Calculated properties

According to WC, trigonal barium disilicide (P-3m1) (under uniaxial strain of -3% in the [1-100] direction) has a cell volume per atom of 24.6 A^3/atom. In experiments on unstrained BaSi2 (P-3m1), the volume is 25.20 Å³/atom (diffraction). According to OFR2, Zr3MoCo2Cu2 (P4mm) has a mean density of states in a window of roughly ±0.2 eV centred on EF of 0.663 states/eV per atom. At the TM level, Ag₅CoFe₃Ni (Pm) shows a net spin moment of 1.10 μB per atom. According to HSE06, Zr4MoN5 (R-3m) has a calculated band gap of 0.00 eV. According to MACE-MPA-0 (machine-learned potential), NbSSe (P-3m1) (P-3m1-type order, 38% pairs of dissimilar atoms) (remark: doubtful: it includes the strain energy of another functional's geometry) has a relative energy vs. the P-3m1 ordering with 25% heteroatomic pairs of -5.597 meV/atom. At the HSE06 level, Ag3Pd2Sn (C2) (at 2.5 GPa) shows a cell volume per atom of 16.9 A^3/atom. At the r²SCAN level, AlBiO3 (P-3m1) shows an enthalpy of formation of -1.79 eV/atom. According to optB86b-vdW, ReS₄Sn (C2/m) (at 4 GPa) has a mean density of states in a window of roughly ±0.2 eV centred on EF of 0.617 states/eV per atom and a max. atomic spin moment ms of 0.000 μ_B. At the r²SCAN level, Fe₅PdPt₄ (Pmmm) (remark: doubtful: it includes the strain energy of another functional's geometry) shows an enthalpy of formation of -0.29 eV/atom. At the SevenNet-0 (machine-learned potential) level, GaLaSn (P6/mmm) shows a C44 of 6.74 GPa and a Poisson's ratio νH in the Hill approximation of 0.468. At the BLYP level, CoNiSi₂ (P2₁) ((010) in-plane biaxial strain of +3.6%, no out-of-plane cell relaxation) (remark: doubtful: the average over energy may be far from the value at the Fermi level itself, and can even change the other way) shows a mean density of states in a window of roughly ±0.2 eV centred on EF of 0.432 states/eV per atom. According to rMS-RPBEl, RhV₇ (I4/mmm) has a cell volume per atom of 13.3 A^3/atom. According to HISS, Ba2IrO6 (Fm-3m) (+1.5% biaxial strain in the (110) plane) has a cell volume per atom of 15.3 A^3/atom. At the PBEsol level, MnFeCo2Ni4 (Pmm2) (-1.5% biaxial strain in the (001) plane) shows a cell volume per atom of 10.5 A^3/atom. At the rVV10 level, C4H4GaI3N2 (P-1) (-3.6% biaxial strain in the (010) plane) shows a cell volume per atom of 18.0 A^3/atom. In experiments on unstrained C4H4GaI3N2 (P-1), the volume is 19.56 Å³/atom (123 K, diffraction). At the PET-OMat-S+D3(BJ) (machine-learned potential) level, AgBiSe₂ (P-42₁m) shows a cell volume per atom of 25.8 A^3/atom. In experiments on AgBiSe2 (R-3m), the volume is 24.77 Å³/atom (diffraction). According to PBEsol, Co₂CuHf₃ (P-3m1) has a density ρ of 12.75 g/cm3, an average nearest-neighbor distance of 2.690 angstrom, a unit-cell parameter a of 4.442 angstrom, a unit-cell parameter c of 10.93 angstrom and a mean bond length between the Cu site and its 8 nearest neighbours of 2.735 angstrom. At the r²SCAN level, Ag₃F₆Rb (Cmmm) (constrained to the KAg₃F₆ lattice) shows a mean density of states in a window of roughly ±0.2 eV centred on EF of 0.416 states/eV per atom. At the PET-OMat-S (machine-learned potential) level, As₂SbSc₄Se (P2/m) (+3.6% isotropic strain within the (001) plane) shows a strain energy of 21.44 meV/atom and a mean in-plane stress σ∥ (positive = tensile) of 4.283 GPa. At the r²SCAN level, AlIr₃ (I4/mcm) (-1% isotropic strain within the (001) plane) shows a cell volume per atom of 13.9 A^3/atom. At the PBEsol level, 4H-germanium shows a cell volume per atom of 22.8 A^3/atom. Experiment gives Ge (Fd-3m) a volume of 22.64 Å³/atom (298 K, diffraction). According to HSE06, mercury sulfide (I-4m2) has a calculated band gap of 0.39 eV. Measurements on HgS (phase not stated) find a band gap of 2.0 eV (pigment vermilion). According to MACE-MPA-0 (machine-learned potential), GeSe₆Sn₅ (C2/m) has an enthalpy of formation of -0.39 eV/atom. According to r²SCAN, B₆Ta₅Zr (C2/m) (-1% isotropic strain within the (001) plane) has a cell volume per atom of 12.3 A^3/atom. According to rVV10, C₂N₄O₄Se₃ (C2/c) (remark: doubtful) has an average electron effective mass of 1.91 m0. At the WC level, BaHg₂P₂ (P-3m1) shows a calculated band gap of 0.00 eV. At the r²SCAN level, Ba₂InP₂ (Cmc2₁) ((001) in-plane biaxial strain of +1.5%, no out-of-plane cell relaxation) (remark: doubtful) shows a mean density of states in a window of roughly ±0.2 eV centred on EF of 0.285 states/eV per atom. According to PET-OMat-S (machine-learned potential), Fe₂Ni₂Pt₃ (Cm) ((010) in-plane biaxial strain of -3%, no out-of-plane cell relaxation) has a strain energy of 29.49 meV/atom and a mean in-plane stress σ∥ (positive = tensile) of -13.62 GPa. According to HSE06, Se₈TiZr₃ (Cmmm) (under uniaxial strain of +1.5% in the [010] direction) has a calculated smallest direct gap of 0.564 eV, a strain energy of 2.156 meV/atom and a uniaxial normal stress (compression negative) of 1.885 GPa. According to PET-OMat-S (machine-learned potential), Hg4SSeTe2 (C2/m) (remark: without LO-TO splitting) has a highest phonon wavenumber at q = 0 (without LO–TO splitting) of 137 1/cm. At the PBE0 level, Zn7HgSe7Te (P3m1) shows a calculated smallest direct gap of 1.772 eV. According to LDA, HfPtSe₄ (P1) has a calculated band gap of 0.35 eV.